When a sheet of Ge2SSe (+2% uniaxial strain along a shortest lattice vector) is calculated with LAK (remark: doubtful), the electron affinity is 3.0 eV.

When HfNbO4 (space group P4/mmm, no. 123) is calculated with GGA-PBEsol, the density of states within about 0.2 eV of the Fermi level is 0.732 states/eV per atom.

When a free-standing 2D crystal of GePH6F is calculated with PBE0@PBE, the computed band gap is 6.6 eV.

We ran MACE-MPA-0 (machine-learned potential) on SrMnPb2 (space group I4/mmm, no. 139) (remark: not the ground state) and found that its formation energy is 0.0 eV per atom.

We ran PET-OMat-S (machine-learned potential) on La2PtSi6 (space group Amm2, no. 38) and found that its lowest optical phonon at the zone centre (negative if imaginary) is -193.8 cm⁻¹.

Measurements on WSi2 (P6422) find a density of 10.12 g/cm³ (CrSi2 type (C40), X-ray density) and a = 4.61, c = 6.415 Å (hexagonal C40). We ran GGA-PBEsol on C40 WSi2 and found that its density is 9.945 g/cm³, its mean distance to the nearest neighbour is 2.564 Å, its lattice constant a is 4.583 Å, its lattice constant c is 6.611 Å and its mean distance from the W site to its 10 nearest neighbours is 2.618 Å.

We ran SCAN on TiCr2 (space group P63/mmc, no. 194) (cell parameters taken from HfCr2) and found that its density of states within about 0.4 eV of the Fermi level is 0.830 states/eV per atom.

When Sr2InTaO6 (space group P4/mmm, no. 123) is calculated with LDA (remark: doubtful: it includes the strain energy of another functional's geometry), the formation energy is -3.0 eV per atom.

We ran optB88-vdW on ordered Ga0.5Al0.5As0.5Sb0.5 (space group P3m1, no. 156) and found that its computed band gap is 0.0 eV.

We ran rev-vdW-DF2 on BaPbPI (space group Pmm2) (remark: without LO-TO splitting) and found that its highest zone-center phonon frequency is 254 cm⁻¹.

In experiments on LaAlO3 (Pm-3m), the volume is 11.11 Å³/atom (diffraction). When cubic perovskite LaAlO3 is calculated with TPSS, the volume is 11 Å³ per atom.

When Ca2Mn2N (space group P4/mmm, no. 123) is calculated with PET-OMat-S (machine-learned potential), the bulk modulus is 43 GPa.